Simulation summary

zinc-blende SiGe (F-43m), +0.75% biaxial strain in the (001) plane
functional: GFN1-xTB (tight binding)
remark: without LO-TO splitting
highest optical phonon frequency at Γ: 328 cm^-1
experiment: Si0.5Ge0.5 (diamond-type random alloy, Fd-3m): highest zone-centre phonon = 490 cm⁻¹ (film, 300 K, Raman scattering)

hcp Ru (No. 194), biaxially strained by -3% in the (101̄0) plane
functional: EAM (force field)
remark: without LO-TO splitting
highest optical phonon frequency at Γ: 278 cm^-1